HSE06+D3(BJ) predicts that AgAu$_3$TeSe [Cm] has a calculated bandgap of 0.54 eV.
HSE06 gives Ac$_4$N$_2$Te$_3$ [C2/m] a calculated bandgap of 1.69 eV.
HSE06 gives InB$_4$Sb$_5$ [Imm2] a calculated bandgap of 0.00 eV.
HSE06 gives ZrCo2BSi [I4mm] a calculated bandgap of 0.00 eV.
N12-SX predicts that Li$_2$CaSnTe$_2$Se$_2$ [Fmm2] has a calculated bandgap of 1.64 eV.
HSE06 gives Ge$_2$W [I4/mmm] a calculated bandgap of 0.00 eV.
HSE06 predicts that Ag$_2$InGaSe$_4$ [I$\bar{4}$2m] has a calculated bandgap of 0.84 eV. Measurements on AgGa0.5In0.5Se2 (alloy, I-42d) find a band gap of 1.4 eV (optical transmission edge).
HSE06 predicts that Hg2SeTe [R3m] (+4.5% biaxial strain in the (11-20) plane) has a calculated bandgap of 0.00 eV.
GLLB-SC gives Be$_2$SnSiP$_4$ [I$\bar{4}$] ((001) in-plane biaxial strain of +2%) a calculated bandgap of 1.78 eV.
mBEEF gives Ta$_2$HfB$_6$ [P6/mmm] a calculated bandgap of 0.00 eV.
DD-RSH-CAM gives CuPS$_3$ [P4$_2$/mnm] (pressure: 2 GPa) a calculated bandgap of 2.58 eV. When CuPS3 (P42/mnm) at ambient pressure is measured, the band gap is 2.2 eV (298 K, UV-vis diffuse reflectance).
HSEsol+SOC predicts that NbMoRuPt [Ama2] has a calculated bandgap of 0.00 eV.
HSE06 gives In$_5$P$_2$As$_2$Sb [Cm] a calculated bandgap of 0.41 eV.
HSE06 gives MgHf$_2$Au$_3$ [P4/mmm] (pressure: 5 GPa) a calculated bandgap of 0.00 eV.
r2SCAN predicts that Mo$_2$Cr$_3$Fe [R$\bar{3}$m] (-3% uniaxial strain parallel to [11$\bar{2}$0]) has a calculated bandgap of 0.00 eV.
HSE06 gives Mg$_2$SnSiN$_4$ [I$\bar{4}$] a calculated bandgap of 3.40 eV.
HSE06 predicts that SrCaAu$_2$Ga$_2$ [P$\bar{3}$m1] (-0.75% uniaxial strain parallel to [1$\bar{1}$00]) has a calculated bandgap of 0.00 eV.
HSE06 predicts that KLi$_2$P [Pmmn] has a calculated bandgap of 1.71 eV.
LDA gives MgLa2FeSe6 [R-3] a calculated bandgap of 0.00 eV.
SCAN predicts that Au$_2$BrI [P$\bar{4}$2$_1$m] has a calculated bandgap of 1.69 eV.
PBEsol predicts that SrSe [P6$_3$/mmc] has a calculated bandgap of 2.22 eV. Measurements on SrSe (Fm-3m) find a band gap of 3.81 eV (single crystal, optical spectra).
LDA (VWN) predicts that ZnSn$_3$O$_4$ [Pmm2] has a calculated bandgap of 0.43 eV.
DD-r2SCANH predicts that SiBiTe$_3$ [R$\bar{3}$] has a calculated bandgap of 1.34 eV. When SiBiTe3 (R-3) is measured, the band gap is 0.25 eV (infrared absorption edge).
HSE06 gives Cs3RbAu2P2 [Pm] a calculated bandgap of 1.34 eV.